Formula	Symmetry	Functional	Remark	Result	experimental value
Cu2(OH)3Cl	Pnma	r²SCAN	-	highest phonon frequency 3570 cm-1; highest longitudinal phonon frequency at gamma 3570 cm-1; mean phonon frequency 761 cm-1; Debye temperature of the mean phonon frequency 1460 K; widest phonon gap 2349 cm-1; zero point energy 141.5 meV/atom	-
InAl3Te4	P63mc	r2SCAN+rVV10	-	highest phonon frequency 434 cm-1; mean phonon frequency 164 cm-1; Debye temperature of the mean phonon frequency 315 K; widest phonon gap 53 cm-1; zero point energy 30.6 meV/atom; isochoric specific heat at 298 K 0.263 J/(g K)	-
Dy2HfS5	Pnma	r²SCAN	-	highest phonon frequency 368 cm-1; highest longitudinal phonon frequency at gamma 368 cm-1; mean phonon frequency 200 cm-1; Debye temperature of the mean phonon frequency 383 K; widest phonon gap 0 cm-1; zero point energy 37.1 meV/atom	-
cobaltous oxide	#166	r2SCAN+U	-	highest phonon frequency 552 cm-1; highest longitudinal phonon frequency at gamma 545 cm-1; mean phonon frequency 296 cm-1; Debye temperature of the mean phonon frequency 568 K; widest phonon gap 0 cm-1; zero point energy 55.0 meV/atom	CoO (Fm-3m): Debye temperature = 513 K (298 K, from elastic constants); CoO (rock-salt, Fm-3m): zone-centre LO phonon = 520 cm⁻¹ (neutron scattering)
ordered HgTe0.25Se0.5S0.25	#121	r2SCAN+rVV10	has imaginary modes; may be too low, without LO-TO splitting	highest phonon frequency 252 cm-1	-
spinel tricobalt tetraselenide	-	r²SCAN	-	highest phonon frequency 296 cm-1; mean phonon frequency 197 cm-1; Debye temperature of the mean phonon frequency 377 K; widest phonon gap 0 cm-1; zero point energy 36.6 meV/atom; isochoric specific heat at 298 K 0.327 J/(g K)	-
Ag2SnTe2Se	Cmc21	r2SCAN+rVV10	may be too low, without LO-TO splitting	highest phonon frequency 208 cm-1	-
silver tetrafluoroaurate	#70	r²SCAN	-	highest phonon frequency 590 cm-1; highest longitudinal phonon frequency at gamma 590 cm-1; mean phonon frequency 231 cm-1; Debye temperature of the mean phonon frequency 444 K; widest phonon gap 226 cm-1; zero point energy 43.1 meV/atom	-
NiZn2SeO6	#15	r2SCAN+U	-	highest phonon frequency 743 cm-1; highest longitudinal phonon frequency at gamma 743 cm-1; mean phonon frequency 382 cm-1; Debye temperature of the mean phonon frequency 732 K; widest phonon gap 31 cm-1; zero point energy 71.0 meV/atom	-
AuCs3Te2	#167	r2SCAN+rVV10	-	highest phonon frequency 197 cm-1; highest longitudinal phonon frequency at gamma 197 cm-1; mean phonon frequency 64 cm-1; Debye temperature of the mean phonon frequency 123 K; widest phonon gap 47 cm-1; zero point energy 12.0 meV/atom	-
Sn2MnY6S14	#143	r²SCAN	-	highest phonon frequency 399 cm-1; highest longitudinal phonon frequency at gamma 399 cm-1; mean phonon frequency 197 cm-1; Debye temperature of the mean phonon frequency 378 K; widest phonon gap 26 cm-1; zero point energy 36.6 meV/atom	-
strontium yttrate	#227	r²SCAN	-	highest phonon frequency 569 cm-1; highest longitudinal phonon frequency at gamma 569 cm-1; mean phonon frequency 294 cm-1; Debye temperature of the mean phonon frequency 563 K; widest phonon gap 53 cm-1; zero point energy 54.6 meV/atom	SrY2O4 (Pnma): Debye temperature = 471 K (ceramic, from elastic constants, ultrasonic pulse-echo)
Mn3Al2Si3	P-1	r²SCAN	-	highest phonon frequency 498 cm-1; mean phonon frequency 273 cm-1; Debye temperature of the mean phonon frequency 523 K; widest phonon gap 0 cm-1; zero point energy 50.7 meV/atom; isochoric specific heat at 298 K 0.564 J/(g K)	-
vanthoffite Na6MgS4O16	-	r²SCAN	-	highest phonon frequency 1228 cm-1; highest longitudinal phonon frequency at gamma 1228 cm-1; mean phonon frequency 453 cm-1; Debye temperature of the mean phonon frequency 870 K; widest phonon gap 346 cm-1; zero point energy 84.3 meV/atom	-
CsCl-type thallous iodide	#221	r2SCAN+rVV10	-	highest phonon frequency 88 cm-1; highest longitudinal phonon frequency at gamma 88 cm-1; mean phonon frequency 46 cm-1; Debye temperature of the mean phonon frequency 88 K; widest phonon gap 0 cm-1; zero point energy 8.5 meV/atom	TlI (Cmcm): Debye temperature = 103 K (polycrystal, calorimetric, specific heat at 1.7-20 K)
KTb2CuS4	Cmcm	r²SCAN	-	highest phonon frequency 334 cm-1; highest longitudinal phonon frequency at gamma 334 cm-1; mean phonon frequency 174 cm-1; Debye temperature of the mean phonon frequency 334 K; widest phonon gap 24 cm-1; zero point energy 32.4 meV/atom	-
Ba4KSb3O	#140	r2SCAN+rVV10	-	highest phonon frequency 327 cm-1; highest longitudinal phonon frequency at gamma 326 cm-1; mean phonon frequency 110 cm-1; Debye temperature of the mean phonon frequency 211 K; widest phonon gap 99 cm-1; zero point energy 20.5 meV/atom	-
Li5NbO5	C2/c	r²SCAN	-	highest phonon frequency 845 cm-1; highest longitudinal phonon frequency at gamma 845 cm-1; mean phonon frequency 398 cm-1; Debye temperature of the mean phonon frequency 763 K; widest phonon gap 0 cm-1; zero point energy 73.9 meV/atom	-
MnSbSe2I	#12	r2SCAN+rVV10	-	highest phonon frequency 227 cm-1; highest longitudinal phonon frequency at gamma 227 cm-1	-
sodium hexafluorogallate	#14	r²SCAN	-	highest phonon frequency 565 cm-1; highest longitudinal phonon frequency at gamma 565 cm-1; mean phonon frequency 258 cm-1; Debye temperature of the mean phonon frequency 495 K; widest phonon gap 33 cm-1; zero point energy 48.0 meV/atom	-
beta-silyl rubidium	-	r²SCAN	-	highest phonon frequency 1984 cm-1; highest longitudinal phonon frequency at gamma 1975 cm-1; mean phonon frequency 689 cm-1; Debye temperature of the mean phonon frequency 1321 K; widest phonon gap 877 cm-1; zero point energy 128.0 meV/atom	-
W7Ti	#229	r²SCAN	-	highest phonon frequency 316 cm-1; mean phonon frequency 177 cm-1; Debye temperature of the mean phonon frequency 340 K; widest phonon gap 75 cm-1; zero point energy 32.9 meV/atom; isochoric specific heat at 298 K 0.140 J/(g K)	-
GaCrCo2	#225	r²SCAN	-	highest phonon frequency 300 cm-1; mean phonon frequency 212 cm-1; Debye temperature of the mean phonon frequency 407 K; widest phonon gap 0 cm-1; zero point energy 39.4 meV/atom; isochoric specific heat at 298 K 0.380 J/(g K)	-
B2AsP	P-4m2	r²SCAN	-	highest phonon frequency 781 cm-1; highest longitudinal phonon frequency at gamma 766 cm-1; mean phonon frequency 493 cm-1; Debye temperature of the mean phonon frequency 947 K; widest phonon gap 182 cm-1; zero point energy 91.8 meV/atom	-